Computed values

Within mBJ, alpha-GeSe is found to have a calculated widest gap near the Fermi level of 1.163 eV and a calculated gap between filled and empty levels of 1.163 eV. As measured, it has a band gap of 1.16 eV (orthorhombic).

Within PBE, N2NbV (P3m1) is found to have a volume of 11.9 Å³ per atom.

A sheet of Ca2FeO3Cl (P4/nmm) (2 layers) was studied in PBE+D3(BJ), where its work function equals 4.75 eV.

Bi(Te) (next to 6 Ge) in As2Ge2Te5 (P-3m1) (substitution level 1/20) was studied in rev-vdW-DF2, where its substitution energy equals 0.91 eV.

Within HSE06@PBE, a 2D slab of ordered GeS0.5Se0.5 (Pmc21) (layer number N = 1) is found to have a calculated band gap of 1.83 eV. As measured, bulk GeS0.5Se0.5 (alloy, Pnma) has a band gap of 1.38 eV (polarised absorption and photoreflectance).

Within SevenNet-l3i5 (machine-learned potential), a neutral O interstitial in ScIn3AlN5 (R3m) (30-atom cell, from the pure elements) is found to have a formation energy of -0.83 eV.

A15 GaV3 (Pm-3n) was studied in PBE, where its formation energy equals -0.17 eV per atom.

Within rVV10, a 2D slab of AuHO2 (Pmn21) (thickness of 3 layers) is found to have a height between the outermost atoms of 7.947 Å and a mean spacing of the layers of 3.369 Å.

A 2D slab of ordered Ta0.5Nb0.5S2 (Cm) (thickness of 2 layers) was studied in PBE+D3(BJ), where its mean distance to the nearest neighbour equals 2.462 Å, its height between the outermost atoms equals 9.124 Å and its mean spacing of the layers equals 5.956 Å.

The (10-10) surface of Mg2ZnO3 (P-3m1) (5.1 Å film) was studied in WC, where its ionization potential equals 5.74 eV.

Within PBE, Bi(Hf) (site 5 of 5) in Hf5N7TiZr (R3m) (dopant: Bi, 6.67%) is found to have a lattice constant a of 3.226 Å, a lattice constant c of 54.96 Å, a mean distance from the doped site to its 6 nearest neighbours of 2.457 Å and a change in volume per atom of 2.420 %.

Within PET-OMat-S (machine-learned potential), clinosafflorite (As2Co) is found to have a volume of 15.7 Å³ per atom. As measured, As2Co (P21/c) has a volume of 15.42 Å³/atom (diffraction).